GFN1-xTB (tight binding) gives Si2CGe (P3m1) (at 4 GPa) a density of states within about 0.2 eV of the Fermi level of 0.072 states/eV per atom.
PBE+U gives SnO2 (P3221) an elastic constant C11 of 13.02 GPa, an elastic constant C12 of 13.34 GPa, an elastic constant C13 of 8.93 GPa, an elastic constant C33 of 40.29 GPa and an elastic constant C44 of 1.52 GPa.
rigid-ion Morse (force field) gives Mg3Zn4O7 (No. 160) (biaxial ε_∥ = +2%, (11-20) plane) an energy relative to the unstrained cell of 6.282 meV/atom and a mean in-plane stress, positive in tension of 4.279 GPa.
MS2 predicts that H4MgO2BrCl (Cm) (on the lattice of H4MnO2BrCl) (remark: doubtful) has a hole mass (harmonic mean over directions) of 1.607 m_e.
PBE predicts that Fe3Se4 (C2/m) (spins alternating (010) planes) has a density of states within about 0.4 eV of the Fermi level of 0.903 states/eV per atom and a largest spin moment on one atom of 0.001 μB. In the lab, Fe3Se4 (monoclinic, pseudo NiAs type, C2/m) shows an ordered moment of 2.27 μB (powder, for Fe, 4.2 K, Fe(2) site, 4(i), neutron diffraction).
r2SCAN predicts that CdSnO2 (No. 74) has a mean electron effective mass of 0.82 m_e.
PBE+U predicts that a sheet of CdNi2Br6 (+2% in-plane uniaxial strain perpendicular to the shortest lattice vector) has an ionization energy of 6.7 eV.
PBE gives rock-salt lanthanum monoxide (No. 225) a volume of 17 Å³/atom.
PBE predicts that TmMn6Sn6 (No. 191) has a volume of 18 Å³/atom.
MACE-MPA-0 (machine-learned potential) gives TaNbRu5Co (No. 71) a lowest optical phonon at the zone centre (negative if imaginary) of -25.73 cm⁻¹.
GFN1-xTB (tight binding) gives ZrTi3N4 (No. 12) (under uniaxial strain of -0.75% in the [001] direction) an energy relative to the unstrained cell of 0.464 meV/atom and a uniaxial stress, positive in tension of -2.253 GPa.
r²SCANh gives SrZrO2S (P4/mmm) a theoretical band gap of 3.2 eV.
PBE+D4 predicts that MgZnO2 (No. 115) (biaxial ε_∥ = +1%, (001) plane) has a volume of 12 Å³/atom.
PW91 predicts that HfTiSi4 (Amm2) has a density of states within about 0.2 eV of the Fermi level of 0.223 states/eV per atom.
PBE predicts that In2Ga3Sb5 (No. 160) (biaxial ε_∥ = -2%, (0001) plane) has a strain normal to the (0001) plane of 1.056 %.
PBE gives CuAu-type NaBi a lowest optical phonon at the zone centre (negative if imaginary) of 98.28 cm⁻¹.
PBEsol gives InAlO3 (No. 160) a bulk modulus of 197 GPa.
LDA predicts that Al3InN4 (No. 221) (under uniaxial strain of -2% in the [110] direction) has an energy relative to the unstrained cell of 5.666 meV/atom and a uniaxial stress, positive in tension of -9.642 GPa.
MS2 predicts that PbSi5 (No. 156) has a formation energy of 0.3 eV/atom.
PBEsol gives Hf2ZrTiSi4 (No. 6) (applied [010]–[001] shear of +1.5%) a density of states within about 0.2 eV of the Fermi level of 0.262 states/eV per atom, an energy relative to the unstrained cell of 1.786 meV/atom and a shear stress of 2.331 GPa.
r2SCAN predicts that a sheet of PbSnCl4 (uniaxially strained by +1% along a shortest lattice vector) has an electron affinity of 4.2 eV.
r2SCAN gives Au3Li (Pm-3m) a volume of 17 Å³/atom. Experimentally, Au3Li (Pm-3m) has a volume of 15.68 Å³/atom (diffraction).
PBEsol predicts that TaNb2WO8 (No. 35) has a formation energy of -2.4 eV/atom.
PET-OMat-S (machine-learned potential) predicts that Cs2LiVS4 (Fddd) has a formation energy of -1.2 eV/atom.